Crystal  Symmetry  Case  Functional  Volume [Å³ per atom]  experiment
LiCu2  I4/mmm, no. 139  -  vdW-DF-C09  11.7  -
PbCaHf2O6  I-42m, no. 121  -  PBE  13.7  -
bismuth(III) telluride (Bi2Te3)  R-3m, no. 166  -  PBE+D3(BJ)  33.4  volume 33.87 Å³/atom (diffraction)
PtCu4Al2  R3m  +0.8% uniaxial strain along [0001]  PBE  13.7  -